Task: estimate the DFT (r2SCAN) result for B2 RuTi.
Answer: resistivity at 300 K 5.3 μΩ cm

Task: estimate the DFT (r2SCAN) result for ordered Nb0.5Ta0.5C (space group P4/nmm).
Answer: volume 11.2 Å³ per atom

Task: estimate the DFT (PBEsol) result for LiISe3 (space group P63).
Answer: hole mass (harmonic mean over directions) 1.582 m_e, shear modulus (Hill average) 2.91 GPa, Young's modulus (Hill average) 7.53 GPa, elastic constant C11 11.71 GPa and elastic constant C12 6.32 GPa

Q: What does PET-OMAD-S (machine-learned potential) give for zinc-blende ZnS (space group F-43m) (at 10 GPa) (remark: without LO-TO splitting)?
A: The highest zone-center phonon frequency is 334 cm⁻¹.
Experiment gives ZnS (F-43m) at ambient pressure a highest zone-centre phonon of 277 cm⁻¹ (Raman scattering at room temperature).

Q: What does SCAN give for Ta2CSi (space group Pmm2)?
A: The density of states within about 0.2 eV of the Fermi level is 0.502 states/eV per atom and the mean Fermi velocity is 3.544 10⁵ m/s.

Task: estimate the PET-OMAD-S (machine-learned potential) result for ScAu2 (space group I4/mmm).
Answer: volume 17.8 Å³ per atom

Task: estimate the LAK result for cubic barium fluoride (at 10 GPa).
Answer: volume 17.8 Å³ per atom
As measured, BaF2 (Fm-3m) at ambient pressure has a volume of 19.86 Å³/atom (diffraction).

Task: estimate the HSEsol result for rhombohedral cadmium metastannate.
Answer: computed band gap 2.61 eV
In experiments on CdSnO3 (R-3), the band gap is 3.07 eV (ilmenite).